Within DFT (r2SCAN), MgMnPt2 [P4/mmm] is found to have a volume per atom of 15.1 Å3/atom.
Within r2SCAN+rVV10, Sr2Sc2Bi2As [I4/mmm] is found to have a volume per atom of 31.0 Å3/atom.
Within DFT (r2SCAN), monoclinic Ca1 Ga1 Zn11 [C2/m, #12] is found to have a volume per atom of 15.5 Å3/atom.
Y5Ag [C2/m] was studied in DFT (r2SCAN), where its volume per atom equals 30.4 Å3/atom.
Within DFT (r2SCAN), tetragonal Co1 Ir6 V1 [P4/mmm, #123] is found to have a volume per atom of 13.7 Å3/atom.
tetragonal Ca8 In1 [I4/mmm, #139] was studied in DFT (r2SCAN), where its volume per atom equals 38.2 Å3/atom.
Within DFT (r2SCAN), tetragonal Al4 Au3 La2 Si1 [P-4m2, #115] is found to have a volume per atom of 20.5 Å3/atom.
Within DFT (r2SCAN), HfMnAs [P21/m] is found to have a volume per atom of 16.0 Å3/atom.
Within DFT (r2SCAN), hexagonal Bi3 Co1 Zr5 [P6_3/mcm, #193] is found to have a volume per atom of 21.9 Å3/atom.
orthorhombic Ag2 F1 O1 [Imma, #74] was studied in DFT (r2SCAN), where its volume per atom equals 14.0 Å3/atom.
Tl4Br3Cl [P2/c] was studied in r2SCAN+rVV10, where its volume per atom equals 35.0 Å3/atom.
Bi2HgIrO8 [Cmmm] was studied in DFT (r2SCAN), where its volume per atom equals 13.8 Å3/atom.
monoclinic C2 Cr5 [C2/c, #15] was studied in DFT (r2SCAN), where its volume per atom equals 9.7 Å3/atom.
trigonal Fe1 O6 Sb1 Ti1 [P-31c, #163] was studied in r2SCAN+U, where its volume per atom equals 10.8 Å3/atom.
Within r2SCAN+U, rhombohedral Fe1 In2 O6 Sc1 [R3, #146] is found to have a volume per atom of 11.8 Å3/atom.
When Ba3 S8 Ta2 (P2/m) is measured, the volume is 25.06 Å³/atom (diffraction). Within r2SCAN+rVV10, rhombohedral Ba3 S8 Ta2 [R-3m, #166] is found to have a volume per atom of 27.8 Å3/atom.
Experiment gives Ba1 F1 Sb1 Se2 (P-1) a volume of 26.88 Å³/atom (293 K, diffraction). tetragonal Ba1 F1 Sb1 Se2 [P4/nmm, #129] was studied in r2SCAN+rVV10, where its volume per atom equals 25.8 Å3/atom.
cubic Ni1 Sc1 Zn1 Zr1 [F-43m, #216] was studied in DFT (r2SCAN), where its volume per atom equals 17.2 Å3/atom.
Within r2SCAN+rVV10, monoclinic As1 Ba2 Sb1 Sn1 [P2_1/m, #11] is found to have a volume per atom of 38.3 Å3/atom.
Within DFT (r2SCAN), orthorhombic Al4 Pd1 Ru1 Y2 [Amm2, #38] is found to have a volume per atom of 19.0 Å3/atom.
orthorhombic Ag2 La6 Pd1 [Amm2, #38] was studied in DFT (r2SCAN), where its volume per atom equals 30.5 Å3/atom.
MgAg6Ga [P-1] was studied in DFT (r2SCAN), where its volume per atom equals 18.0 Å3/atom.
Within DFT (r2SCAN), tetragonal Mo4 V5 [I4/mmm, #139] is found to have a volume per atom of 14.2 Å3/atom.
HfNb5 [Cmmm] was studied in DFT (r2SCAN), where its volume per atom equals 18.6 Å3/atom.
In experiments on C8H12Cl4FeN6 (P-1), the volume is 10.74 Å³/atom (150 K, diffraction). triclinic C8H12Cl4FeN6 [P-1, #2] was studied in r2SCAN+rVV10, where its volume per atom equals 10.5 Å3/atom.
InSbTe2 [P21/m] was studied in r2SCAN+rVV10, where its volume per atom equals 31.3 Å3/atom.
Experimentally, K2Cd(SeO4)2·2H2O (P-1) has a volume of 13.14 Å³/atom (diffraction). Within DFT (r2SCAN), triclinic K2Cd(SeO4)2·2H2O [P-1, #2] is found to have a volume per atom of 13.1 Å3/atom.
Within DFT (r2SCAN), hexagonal Ga5 La3 Ni1 [P-62m, #189] is found to have a volume per atom of 22.2 Å3/atom.
In experiments on Cu2 Fe1 Ge1 S4 (I-42m), the volume is 18.63 Å³/atom (diffraction). Within DFT (r2SCAN), orthorhombic Cu2 Fe1 Ge1 S4 [Pmn2_1, #31] is found to have a volume per atom of 18.5 Å3/atom.
Within r2SCAN+rVV10, monoclinic Ba1 La5 S6 [C2/m, #12] is found to have a volume per atom of 26.2 Å3/atom.
trigonal Ce1 Cu1 H1 Sb1 [P3m1, #156] was studied in DFT (r2SCAN), where its volume per atom equals 18.5 Å3/atom.
Within DFT (r2SCAN), tetragonal P3 Pt7 Sc1 Sr2 [I-4m2, #119] is found to have a volume per atom of 17.7 Å3/atom.